DFT results

## magnesium lead tin sulfide MgPb2Sn2S5 (space group R3m, no. 160)
PET-OMat-S (machine-learned potential) results
modulus of rigidity (Hill average): 26.96 GPa
polycrystalline Young's modulus (Hill): 69.58 GPa
C11: 81.65 GPa
C12: 35.16 GPa
C13: 44.16 GPa
C33: 90.92 GPa

## wurtzite-stannite Cu2CdSiS4
WC results
remark: doubtful: it includes the strain energy of another functional's geometry
formation energy: -0.54 eV per atom

## Li-Ir compound LiIr2 (space group Fd-3m, no. 227)
AM05+U results
mean atomic volume: 15.7 A^3/atom

## lithium lanthanum selenide LiLaSe2 (space group P-3m1, no. 164)
B3LYP results
theoretical lowest direct band-gap energy E_dir: 3.296 eV

## aluminium nitride (space group F-43m, no. 216), +3% biaxial strain in the (001) plane
r²SCAN results
ρ_calc: 3.190 g cm⁻³
mean distance to the closest neighbouring atom: 1.908 Å
minimum first-shell distance around Al: 1.908 Å
longest Al–neighbour distance in the first coordination sphere: 1.908 Å
strain along the (001) plane normal: -3.413 %
lab value: unstrained AlN (P63mc): density = 3.255 g/cm³

## Cu2La2Sb2N (space group I4/mmm, no. 139)
GGA-PBEsol results
average DOS within approximately ±0.2 eV of the Fermi level: 0.652 states/eV per atom
modulus of rigidity (Hill average): 22.04 GPa
polycrystalline Young's modulus (Hill): 59.23 GPa
C11: 86.71 GPa
C12: 79.73 GPa
C13: 32.14 GPa

## BiP3 (space group R3)
PBE0 results
theoretical lowest direct band-gap energy E_dir: 1.752 eV

## Ca4GeAs (space group P4/mmm, no. 123)
GGA-PBEsol results
compression modulus: 41 GPa

## Ti5Ge (space group Cmmm)
r²SCAN results
average DOS within approximately ±0.2 eV of the Fermi level: 0.958 states/eV per atom

## Ti2NbAl9 (space group P-3m1)
GGA-PBEsol results
average DOS within approximately ±0.4 eV of the Fermi level: 0.565 states/eV per atom
modulus of rigidity (Hill average): 72.42 GPa
polycrystalline Young's modulus (Hill): 180.3 GPa
highest zone-center phonon frequency of the computed cell: 351.5 cm^-1
E_mix (ref. TiAl3 and NbAl3, both Pm-3m): -0.013 meV/atom
Poisson's ratio (Voigt–Reuss–Hill average): 0.245

## ordered Cs0.5RbNa1.5Bi (space group R-3m, no. 166)
r²SCANh results
theoretical lowest direct band-gap energy E_dir: 0.818 eV

## strontium dioxide (space group C2/c, no. 15), at 5 GPa
GGA-PBEsol results
lattice parameter along the a axis: 7.346 Å
b-axis length: 3.476 Å
cell parameter along the c axis: 7.357 Å
ρ_calc: 5.074 g cm⁻³
mean distance to the closest neighbouring atom: 1.820 Å
minimum first-shell distance around O: 1.480 Å
lab value: SrO2 (tetragonal, I4/mmm) at ambient pressure: density = 4.71 g/cm³ (X-ray density)

## NaInP2Se3S3 (space group P1, no. 1), on the lattice of NaAlP2Se3S3
PET-OMat-S+D3(BJ) (machine-learned potential) results
lowest Γ-point phonon frequency excluding acoustic modes (imaginary reported as negative): 32.84 cm^-1

## Cs2GeCl5I (space group I4mm)
r²SCAN+D3(BJ) results
formation energy: -1.62 eV per atom

## magnesium silver indium selenide Mg2AgInSe4 (space group I-42m, no. 121)
EV93 results
theoretical lowest direct band-gap energy E_dir: 1.816 eV

## Rb3NaAuICl2 (space group Pm, no. 6), +2.25% shear strain between [100] and [010]
PET-OMAD-S (machine-learned potential) results
ΔE vs. the undeformed cell: 0.344 meV/atom
shear stress component: 0.136 GPa

## 3R-moly disulfide (space group R3m, no. 160), +3% uniaxial strain along [0001]
rev-vdW-DF2 results
mean atomic volume: 18.3 A^3/atom
lab value: unstrained MoS2 (R3m): volume = 17.73 Å³/atom (diffraction)

## Cd2PbS2Te (space group Imm2, no. 44)
r²SCAN results
orientationally averaged effective hole mass (harmonic average): 0.819 m_0

## In2PSb (space group I-42d)
GGA-PBEsol results
theoretical band gap: 0.00 eV

## EuIrGe2 (space group R-3m)
GGA-PBEsol results
remark: doubtful: differences from other cells or methods may come from unequal k-meshes, smearings or other settings
lowest Γ-point phonon frequency excluding acoustic modes (imaginary reported as negative): 92.94 cm^-1

## BeHg3Se2Te2 (space group Cmm2, no. 35)
r²SCAN results
formation energy: -0.29 eV per atom

## Ca-Zr-Bi compound CaZrBi2 (space group R-3m, no. 166), +2.4% uniaxial strain along [1-100]
HSE12s results
mean atomic volume: 30.2 A^3/atom

## TiNiGa (space group P-62m), -0.5% biaxial strain in the (10-10) plane
MACE-MPA-0 (machine-learned potential) results
ΔE vs. the undeformed cell: 0.434 meV/atom
average of the two in-plane principal stresses (tension taken as positive): -1.010 GPa

## AlBAs2 (space group P-4m2, no. 115), +1.6% uniaxial strain along [001]
MS2 results
ΔE vs. the undeformed cell: 2.390 meV/atom
σ_uniaxial (tensile > 0): 2.691 GPa

## Pb4ZnS5 (space group R-3m)
PET-MAD-S 1.6 (machine-learned potential) results
mean atomic volume: 24.4 A^3/atom

## ordered Al0.5In1.5SiS (space group C2, no. 5)
DSH results
theoretical lowest direct band-gap energy E_dir: 1.633 eV

## IBrCl2 (space group P-1, no. 2)
HSE06+D3 results
longest Br–neighbour distance in the first coordination sphere: 2.497 Å

## tungsten vanadium carbide WV2C3 (space group Amm2, no. 38)
mBEEF results
remark: doubtful: it includes the strain energy of another functional's geometry
formation energy: -0.08 eV per atom

## ScTlSnBr6 (space group P312), -1.5% uniaxial strain along [1-100]
GGA-PBEsol results
mean atomic volume: 34.8 A^3/atom

## In2Ga2SbAs3 (space group C2)
GGA-PBEsol results
compression modulus: 57 GPa

## ordered Cd0.6Hg0.4Se0.2Te0.8 (space group R3m, no. 160)
HSE results
theoretical band gap: 0.52 eV

## scandium indium aluminum nitride Sc3InAl2N6 (space group P-3m1, no. 164)
GGA-PBEsol results
static relative permittivity: 34.7